First-principles data

When HgZnO2 (R-3m) is calculated with HSE06, the lattice thermal conductivity in its best direction at 300 K by the Boltzmann equation in HSE06 is 10.72 W/(m K).

We ran BSE on r2SCAN on Cd4BeS5 (I-4) and found that its linear dichroism of the Be K edge is 0.86 Mb and its depth of the Be K edge's first peak under the conduction band by the Bethe-Salpeter equation is -0.8 eV.

We ran r²SCAN on La2 Li2 Si3 (Cmcm, #63) and found that its formation energy is -0.69 eV per atom.

When Ge3 Ir1 Sr1 (I4mm, #107) is calculated with r2SCAN, with independent particles, the film's extinction coefficient k at 193 nm is 2.28, the film's refractive index n at 193 nm is 1.45 and the thickness for an optical density of 3 at 193 nm is 48 nm.

When CrNiAs (P-62m) is calculated with r²SCAN, the volume is 13.5 Å³ per atom. Experiment gives CrNiAs (P-62m) a volume of 13.09 Å³/atom (diffraction).

When Ga1 Ge3 Pr3 (Imm2, #44) is calculated with isotropic Eliashberg theory in r2SCAN, the superconducting temperature by isotropic Eliashberg theory is 0.3 K.

We ran r²SCAN on hexagonal ZrP (P63/mmc) and found that its density is 5.42 g/cm³, its energy above competing phases is -266 meV/atom, its cohesive energy is 6.10 eV/atom and its states at Fermi level is 0.31 per eV per atom. Experiment gives it a density of 5.57 g/cm³ (β, X-ray).

We ran TASK on silver gallium ditelluride (I-42d, #122) and found that its theoretical excess of the least direct gap over the band gap in TASK is 0.00 eV.

When Nb1 O4 Sn1 (Cm, #8) is calculated with HSEsol, the magnetic moment is 0.00 μB per atom.

When stannite-type CuZn2GaSe4 is calculated with r2SCAN+rVV10, the density is 5.47 g/cm³, the energy above competing phases is 4 meV/atom and the cohesive energy is 3.35 eV/atom.

We ran HSE06 on As4 Ge1 Pb1 Zn2 (I-4, #82) and found that its theoretical least direct gap is 0.31 eV.

When a (010) slab of Al5 Fe1 Ni1 (Amm2, #38) (non-spin-polarized) is calculated with r²SCAN, the surface energy is 1.60 J/m².

We ran r²SCAN on O6 Ti1 Zr2 (P42/mnm, #136) and found that its shear modulus is 104 GPa and its Young's modulus is 270 GPa.

When a (11-20) slab of Al1 Ga1 N2 (P3m1, #156) is calculated with r²SCAN, the surface energy is 2.21 J/m².

We ran r2SCAN+rVV10 on Ag2 Hg1 Se3 Sn1 Te1 (Cm, #8) and found that its volume is 28.9 Å³ per atom.

We ran phonons at Γ and the response to a field (r2SCAN+rVV10) on Ag2 Ge1 Mg1 Se4 (I-4, #82) and found that its static permittivity, as AMSET was given it is 9.5 and its polar phonon's effective energy is 22 meV.

When Cd4 S1 Te3 (P3m1, #156) is calculated with r2SCAN+rVV10, the shear modulus is 13 GPa and the Young's modulus is 36 GPa.

We ran r²SCAN on P2 Pr1 Rh5 (Immm, #71) and found that its volume is 15.6 Å³ per atom.

We ran r2SCAN with independent particles and HSE06's gap, at 589 nm on Al1 N3 Si1 Sr1 (Cc, #9) (gap: HSE06, wavelength: 589, thickness: 500) and found that its refractive index at 589 nm, if that lies below the direct gap is 2.12 and its birefringence at 589 nm, if that lies below the direct gap is 0.066.

When Cu2 Ga2 Se3 Te1 (C2, #5) is calculated with r2SCAN+rVV10, the volume is 22.8 Å³ per atom.

When Ga2 Ge1 Se1 (I-42d, #122) is calculated with Boltzmann equation in r2SCAN+rVV10, the share of the lattice thermal conductivity that is tunnelling between modes at 300 K by the Boltzmann equation in r2SCAN is 1.74 %, the ratio of the best direction's lattice thermal conductivity to the worst's at 300 K by the Boltzmann equation in r2SCAN is 1.06, the lattice thermal conductivity in its worst direction at 300 K by the Boltzmann equation in r2SCAN is 10.25 W/(m K), the mean width of the phonons, as a share of their frequency, at 300 K by the Boltzmann equation in r2SCAN is 1.10 % and the mean lattice thermal conductivity in r2SCAN with dispersion forces at 300 K is 10.63 W/(m K).

When As1 Pd1 Se1 (P213, #198) is calculated with r²SCAN, the formation energy is -0.39 eV per atom.

When Tc2Fe3Si (I41/amd) is calculated with r²SCAN, the volume is 12.6 Å³ per atom.

We ran vdW-DF-cx on Al4SiC4 (P63mc) and found that its theoretical least direct gap is 1.74 eV. Experimentally, it has a smallest direct gap of 3.2 eV (hexagonal wurtzite-type Al4SiC4, phase modulated spectroscopic ellipsometry).

When Na2GeS3 (P21/c) is calculated with derived from AMSET without the carriers' screening of phonons (r2SCAN's bands fitted to HSE06's, with spin-orbit coupling), and from the phonons' Boltzmann equation (r2SCAN+rVV10), the peak figure of merit with electrons at 600 K for the lattice scaled from 300 K is 0.128.

When pyrite-type CdSe2 is calculated with r2SCAN+rVV10, the lattice thermal conductivity in its best direction at 300 K by the Boltzmann equation in r2SCAN is 1.70 W/(m K).

When a (021) slab of Li1 O7 P2 W1 (C2, #5) is calculated with r2SCAN+U (remark: may be polar), the surface energy is 1.10 J/m².

We ran r²SCAN on Au3 Lu3 Sb4 (I-43d, #220) and found that its volume is 23.5 Å³ per atom.

We ran AMSET without the carriers' screening of phonons (r2SCAN's bands fitted to HSE06's, with spin-orbit coupling) on Cd1 Cl4 Cu2 (P-42m, #111) and found that its mobility of electrons at 900 K by AMSET is 6 cm²/(V s), its peak power factor with electrons at 900 K by AMSET is 2.0 μW/(cm K²), its Seebeck coefficient with 10¹⁹ electrons per cm³ at 900 K by AMSET is -325 μV/K, its peak figure of merit with electrons at 900 K for an assumed lattice is 0.16, its mobility of electrons at 900 K by AMSET along the second-best axis is 6 cm²/(V s) and its rate at which polar phonons scatter electrons in the pure crystal at 900 K is 607.3 per ps.

We ran HSE06, on the structure from r2SCAN on Cl6 Cr1 In1 (C2, #5) and found that its electronic permittivity is 3.20.

We ran r²SCAN on Sc7Rh2Se2 (Imm2) and found that its volume is 20.2 Å³ per atom.

We ran r²SCAN on Fe3 Ge2 (R-3m, #166) and found that its shear modulus is 66 GPa and its Young's modulus is 169 GPa.